{"compound": "CaTaO2", "space_group": "C2/m", "method": "PET-OMat-S (machine-learned potential)", "V/N [Å³/atom]": 11.9}
{"compound": "Pb4CdTe5", "space_group": "C2/m", "system": "at 4.5 GPa", "method": "GFN1-xTB (tight binding)", "V/N [Å³/atom]": 28.4}
{"compound": "Ru5Ni2Si2Ge2", "space_group": "#156", "method": "r2SCAN", "V/N [Å³/atom]": 13.5}
{"compound": "Ba2In7Sn", "space_group": "#115", "system": "2 GPa", "method": "r2SCAN", "V/N [Å³/atom]": 29.3}
{"compound": "VCo2Si3", "space_group": "#160", "method": "r2SCAN", "V/N [Å³/atom]": 12.9}
{"compound": "La2NiO4", "space_group": "#139", "experimental value": "volume = 13.52 Å³/atom (diffraction)", "method": "GAM", "V/N [Å³/atom]": 14.0}
{"compound": "CoB", "space_group": "Pnma", "system": "+0.75% biaxial strain in the (100) plane", "experimental value": "unstrained CoB (Pnma): volume = 7.86 Å³/atom (diffraction)", "method": "PET-MAD-S 1.6 (machine-learned potential)", "V/N [Å³/atom]": 7.6}
{"compound": "WMo2S2Se4", "space_group": "#8", "method": "GFN1-xTB (tight binding)", "remark": "doubtful: it relaxed to a cell whose proportions differ from the given one's by over 8%", "V/N [Å³/atom]": 18.6}
{"compound": "CsNbCl6", "space_group": "#166", "method": "PET-MAD-S 1.6 (machine-learned potential)", "V/N [Å³/atom]": 32.0}
{"compound": "Ba3Ti2O7", "space_group": "#44", "system": "-2% (010) biaxial strain", "method": "SG4", "V/N [Å³/atom]": 13.7}
{"compound": "Ti7As", "space_group": "#139", "method": "PET-MAD-S 1.6 (machine-learned potential)", "V/N [Å³/atom]": 16.5}
{"compound": "Al5Te6", "space_group": "C2/m", "method": "PBEsol", "V/N [Å³/atom]": 25.2}